DFT results

Compound; Symmetry; System; Functional; Remark; Mean atomic volume [A^3/atom]; lab value
monoclinic NbRu₂RhAl₂; P2/m; -; PBEsol; -; 14.0; -
A15 V3Pb; Pm-3n; -; SCAN; -; 15.5; volume = 15.04 Å³/atom (diffraction)
rhombohedral CSi₇; R3; -; r2SCAN; doubtful: the cells may differ in a second way, such as a distortion that only some of them made, so their differences needn't come from the stated change; 15.7; -
orthorhombic Na₂CuAs; Cmcm; -; r2SCANh; -; 20.7; -
monoclinic ordered AgBSe₀.₅Te₁.₅; C2; +3% biaxial strain in the (001) plane; PET-OMat-S (machine-learned potential); -; 23.9; -
LuCo2Ge2; I4/mmm; +3% uniaxial strain along [001]; LDA; -; 14.7; -
cubic Nb₂RuCu; Fm3̄m; -; PBEsol; -; 15.2; -
CaPtPb2O6; Cmmm; at 5 GPa; PBEsol; -; 13.6; -
orthorhombic LaAuS₂; Pmma; -; r2SCAN; -; 25.5; -
trigonal Au₃O; P3̄1m; -; r2SCAN+SOC; -; 15.6; -
hexagonal CdCu₆In; P6̄m2; -; r2SCAN-L; -; 14.0; -
orthorhombic V₂Pd; Fmmm; -; HSE12s; -; 13.5; -
tetragonal yttrium orthoniobate (YNbO₄); I4₁/amd; -; PBEsol; -; 14.4; YNbO4 (C2/c): volume = 12.36 Å³/atom (diffraction)
trigonal Sc₂O₂Se; P3̄m1; -3% uniaxial strain along [0001]; rVV10; -; 14.6; -
AgAuSn8; C222; -2% biaxial strain in the (100) plane; BEEF-vdW; doubtful: it relaxed to a cell whose proportions differ from the given one's by over 8%; 27.1; -
orthorhombic AgIn; Amm2; -; r2SCAN; -; 22.1; -
MgHg4Se2Te3; R3m; -; PBEsol; -; 31.9; -
TiIn3; I4/mmm; -; r2SCAN; -; 21.0; -
chalcopyrite cadmium germanium diphosphide; -; -; SOGGA; -; 21.9; volume = 22.15 Å³/atom (diffraction)
Hf2VMo2; R-3m; +2.4% uniaxial strain along [11-20]; r2SCAN; -; 17.5; -
orthorhombic niobium diboride (NbB₂); Pmmn; -; PBEsol; -; 10.4; -
tetragonal HfZr₂PbO₈; I4̄2m; -; PBEsol; -; 11.5; -
tetragonal PtCuAl₆; P4/mmm; -; PBEsol; -; 14.8; -
tetragonal ordered Ga₀.₈Al₀.₂P; I4̄m2; -; AM05; -; 20.2; -